## argutite (germanium dioxide)
r2SCAN results
mean atomic volume: 9.3 Å^3/atom
lab value: volume 9.22 Å³/atom (diffraction)

## CdPb₅O₆, sheet, -0.5% uniaxial strain in its plane, at right angles to a shortest lattice vector
PBEsol results
E_vac − E_VBM: 4.59 eV

## Li2Cu2MoS4 (I-42m)
PET-OMat-S (machine-learned potential) results
remark: without LO-TO splitting
ω_max(Γ): 480 cm-1

## BaSrZr₂O₆ (Amm2, no. 38)
LDA results
computed direct gap E_g,dir: 3.494 eV

## magnesium phosphide (Pn3̄m, no. 224), +1.5% biaxial strain in the (111) plane
PBE results
a: 6.064 Å
volumetric mass density: 2.010 g/cm3
⟨d_NN⟩: 2.607 Å
minimum first-shell coordination distance d_min of P: 2.603 Å
d_max from P to its first coordination shell: 2.644 Å
(111) out-of-plane strain: -0.851 %
lab value: unstrained Mg3P2 (Ia-3): density 2.055 g/cm³; unstrained Mg3P2 (Pn-3m): a = 5.92 Å (diffraction)

## Na3RbF4 (Pm-3m)
MS2 results
remark: doubtful
hole eff. mass (directional harmonic avg.): 1.711 m_0

## MnRh (Pm-3m), -1% biaxial strain in the (001) plane
MACE-MPA-0 (machine-learned potential) results
mean atomic volume: 14.0 Å^3/atom
lab value: unstrained MnRh (Pm-3m): volume 14.10 Å³/atom (diffraction)

## alpha-ferrous sulfate, +2.4% uniaxial strain along [100], other dimensions held
PBE results
largest atomic spin magnetic moment: 3.331 μB
strain-induced change in total energy: 2.752 meV per atom
tension-positive uniaxial stress: 2.801 GPa
lab value: unstrained FeSO4 (orthorhombic, Cmcm): ordered moment 4.1 μB (for Fe, 4.2 K)

## CdZnSe₂ (R3m, no. 160)
PET-MAD-S 1.6 (machine-learned potential) results
C44: 17.67 GPa
Poisson's ratio (Voigt–Reuss–Hill average): 0.331
longitudinal sound velocity v_l (polycrystalline): 3.832 km/s
polycrystalline shear wave velocity: 1.924 km/s
elastic Debye temperature θ_D: 217.8 K

## As₃InS₃Se₃ (R3m, no. 160)
LDA results
E_form: -0.26 eV/atom

## AgInV₂O₆ (P4/mmm, no. 123)
r2SCAN results
remark: doubtful
largest atomic spin magnetic moment: 0.756 μB

## HZO (P2₁/m, no. 11), +1.6% biaxial strain in the (001) plane, other dimensions held
PBEsol results
computed direct gap E_g,dir: 4.253 eV

## V₆FeAu (Pm3̄, no. 200), on the lattice of V6FeNi
PBEsol results
density of states within about 0.2 eV of the Fermi energy: 0.905 states/eV per atom

## SnSiO₄ (Pnc2, no. 30), +3.38% shear strain between [001] and [010]
PBE results
⟨d_NN⟩: 1.769 Å
minimum first-shell coordination distance d_min of Sn: 2.031 Å
d_max from Sn to its first coordination shell: 2.157 Å

## Hf3TiS8 (P2/m)
SevenNet-l3i5+D3(BJ) (machine-learned potential) results
bulk modulus B: 45 GPa

## ScLuSe₃ (R3̄c, no. 167)
MACE-MPA-0 (machine-learned potential) results
mean atomic volume: 27.1 Å^3/atom